According to PBE0+SOC, rhombohedral Zn3Hg2S2Te3 (R3m, no. 160) has a theoretical E_gap of 0.4 eV.
At the HSE06 hybrid DFT level, tetragonal RhRuZr4 (P4/mmm, no. 123) shows a volume per atom of 19 A^3/atom.
At the optB88-vdW level, trigonal Zr3HfCN3 (P3m1, no. 156) shows a density of states within about 0.2 eV of the Fermi energy of 0.274 states/eV per atom.
According to r2SCAN meta-GGA, tetragonal Al2Pt3Sc (P4/mmm, no. 123) (using the ScIr3Al2 cell parameters) has an avg. NN distance rNN of 2.610 Å and a Pt-site bond length averaged over the 14 nearest neighbours of 2.835 Å.
According to WC, monoclinic Pt2Si2S3O3 (Cm, no. 8) (remark: doubtful: it includes the strain energy of another functional's geometry) has a formation energy referenced to the C2/m phases of PtSiS3 and PtSiO3 of -1.403 meV per atom.
At the HISS level, tetragonal GaIn5Rh4Ru2 (I4mm, no. 107) shows a volume per atom of 16 A^3/atom.
At the HSE06 hybrid DFT level, triclinic PbSnBe2PAs3 (P1, no. 1) shows a theoretical E_gap of 0.6 eV.
According to DFT (PBEsol), triclinic InSr2NaI2Br4 (P1, no. 1) (pressurized to 2 GPa) has a volume per atom of 32 A^3/atom.
According to r2SCAN meta-GGA, TiAl3-type Pd3V has a density of states within about 0.2 eV of the Fermi energy of 0.812 states/eV per atom, a mean Fermi velocity ⟨vF⟩ of 3.343 10⁵ m/s, a spin polarization near EF of 42.40 % and a maximum spin magnetic moment on a single atom of 1.472 μ_B.
According to DFT (PBEsol), tetragonal PtCaN (P4_2/mmc, no. 131) (under biaxial strain of +1.5% in the (110) plane) has a volume per atom of 17 A^3/atom.
According to GW (G₀W₀@r2SCAN), rhombohedral Sn2GeSi (R3m, no. 160) has a theoretical E_gap of 0.6 eV.
According to r2SCAN+D3(BJ), Ag2Ga2SSe3 (R3m) has a density ρ of 5.773 g cm⁻³, an avg. NN distance rNN of 2.487 Å, a unit cell dimension a of 3.651 Å, a unit-cell parameter c of 46.66 Å and an Ag-site bond length averaged over the 4 nearest neighbours of 2.618 Å.
According to rVV10, rhombohedral ytterbium oxide chloride (R-3m, no. 166) (pressurized to 6 GPa) (remark: 4f levels left out) has a density of states within about 0.2 eV of the Fermi energy of 3.797 states/eV per atom.
At the DFT (PBEsol) level, GaNbO4 (I-4) shows a static εr of 4.
At the DFT-LDA level, antifluorite dilithium oxide (biaxially strained by +2.4% in the (110) plane, cell otherwise fixed) shows a ΔE vs. the undeformed cell of 5.830 meV per atom and a direction-averaged in-plane stress σip (positive for tension) of 4.709 GPa.
According to r2SCAN meta-GGA, CuGaCl4 (I-4) (+2% biaxial strain in the (001) plane) has a volume per atom of 26 A^3/atom. In experiments on unstrained CuGaCl4 (P-42c), the volume is 24.90 Å³/atom (288 K, diffraction).
According to mBEEF, rhombohedral Cd4SSeTe2 (R3m, no. 160) has an average electron effective mass of 0.11 m_0.
At the PET-OMAD-S (machine-learned potential) level, RuPt2 (I4/mmm) shows a formation energy from the elements of 0.2 eV per atom.
According to r2SCAN meta-GGA, WMoAl10 (P312) has a density of states within about 0.4 eV of the Fermi energy of 0.168 states/eV per atom.
According to DFT (PBEsol), tetragonal PdAu6 (P4/mmm, no. 123) has a lowest zone-center optical phonon frequency (negative if imaginary) of 58.61 cm^-1, a ρab (phonon-limited, 300 K) of 3.484 uOhm cm, a phonon-limited electrical resistivity ρc at room temperature of 4.141 uOhm cm, an electron-phonon coupling strength λ of 0.127 and a conduction-electron mean free path at room temperature of 36.50 nm.
At the DFT (PBEsol) level, tetragonal Ga5FeHf (P4/mmm, no. 123) (remark: without LO-TO splitting) shows a top zone-centre optical mode of 303 cm^-1.
At the rMS-RPBEl level, Ag2GaAlSe4 (I-42m) shows a theoretical minimum vertical band gap of 0.514 eV.
According to MS1, tetragonal La2AsTe (P4/mmm, no. 123) has a volume per atom of 32 A^3/atom.
According to optB86b-vdW, tetragonal AlLa2SrO (P4/mmm, no. 123) has a volume per atom of 26 A^3/atom.